InPtSn (No. 216), +3.6% uniaxial strain along [001], other dimensions held by PBEsol => mean nearest-neighbor separation 2.807 angstrom, minimum first-shell distance around In 2.807 angstrom, maximum first-shell bond length around indium 2.807 angstrom
IrSi₈Ti₄W₃ (No. 6), +3% uniaxial strain along [010], other dimensions held by PET-MAD-S 1.6 (machine-learned potential) (remark: doubtful: it relaxed to a cell whose proportions differ from the given one's by over 8%) => E(ε) − E(0) 8.199 meV per atom, uniaxial stress (tension positive) 5.824 GPa
Al₂Ge₂Te₅ (No. 164) by RPBE (remark: doubtful) => density of states within about 0.2 eV of the Fermi energy 0.129 states/eV per atom
PSn₂ (No. 141) by PBE => volume per atom 24.6 Å³ per atom
TaW6 (I4/mmm), +1.5% biaxial strain in the (001) plane, other dimensions held by WC (remark: doubtful) => density of states within about 0.2 eV of the Fermi energy 0.361 states/eV per atom
Se₂TaTe₂W (No. 187), -3% uniaxial strain along [1-100] by rev-vdW-DF2 => cell length a 3.415 angstrom, lattice parameter c 13.56 angstrom, theoretical density 9.262 g/cm^3, mean nearest-neighbor separation 2.652 angstrom, minimum first-shell distance around Se 2.590 angstrom, maximum first-shell bond length around selenium 2.615 angstrom
BaGe₃O₉Sn (No. 188), at 4 GPa by PBEsol => cell length a 6.825 angstrom, lattice parameter c 10.24 angstrom, theoretical density 4.965 g/cm^3, mean nearest-neighbor separation 1.828 angstrom, minimum first-shell distance around Ba 2.719 angstrom, maximum first-shell bond length around barium 2.719 angstrom; vs experiment: BaGe3O9Sn (P-6c2) at ambient pressure: a = 6.894, c = 10.233 Å (diffraction)
Hf₂O₈SiZr (No. 119) by PBE => harmonic average of the effective mass of holes over crystal directions 3.687 m_0